Calculated properties

1. MgSO (R3): MACE-MPA-0 (machine-learned potential) atomic volume 13.9 Å3/atom
2. CoFeTe₂ (No. 44), (001) plane strained biaxially by -1.2%: PET-OMat-S (machine-learned potential) atomic volume 17.7 Å3/atom
3. Sn4AsF4Cl (Cm): LDA atomic volume 19.4 Å3/atom
4. ZnK₄P₂ (No. 166), (0001) plane strained biaxially by +1.5%: GGA-PBEsol atomic volume 34.1 Å3/atom; vs experiment: unstrained ZnK4P2 (R-3m): volume 34.53 Å³/atom (diffraction)
5. AlInCu₂O₄ (No. 44), (100) plane strained biaxially by -0.5%: SevenNet-0+D3(BJ) (machine-learned potential) atomic volume 11.9 Å3/atom
6. ZnK₆Te₄ (No. 186): PET-MAD-S 1.6 (machine-learned potential) atomic volume 38.8 Å3/atom
7. Mo₂WZrS₈ (No. 25), under uniaxial strain of +1% in the [100] direction: PBE+D3(BJ) atomic volume 18.3 Å3/atom
8. ZrPbSc₂O₆ (No. 31), under uniaxial strain of +3% in the [100] direction: GGA-PBE atomic volume 13.0 Å3/atom
9. CsCl-type ZnLa, (111) plane strained biaxially by -1%: LDA atomic volume 24.4 Å3/atom; vs experiment: unstrained ZnLa (Pm-3m): volume 26.37 Å³/atom (diffraction)
10. Ca₂Ge (dicalcium germanide) (No. 62), (001) plane strained biaxially by -1%: PET-MAD-S 1.6+D3(BJ) (machine-learned potential) atomic volume 26.7 Å3/atom; vs experiment: unstrained Ca2Ge (P63mc): volume 31.39 Å³/atom (diffraction)
11. Tl6NbAsSe8 (P-43m), -3% biaxial strain in the (001) plane: PET-OMAD-S (machine-learned potential) atomic volume 27.8 Å3/atom
12. Fe₂BaP₂I₂ (No. 71), treated as non-magnetic: GGA-PBEsol atomic volume 25.7 Å3/atom
13. AlScMgO₄ (No. 160), under uniaxial strain of -0.8% in the [11-20] direction: rigid-ion Morse (force field) atomic volume 10.7 Å3/atom
14. ordered Hf₀.₅Zr₀.₅O₂ (No. 115): PET-OMAD-S (machine-learned potential) atomic volume 11.0 Å3/atom
15. silicon-I: LDA atomic volume 19.7 Å3/atom; vs experiment: volume 20.02 Å³/atom (298 K, diffraction)
16. GeSi2O6 (C2): LDA atomic volume 11.8 Å3/atom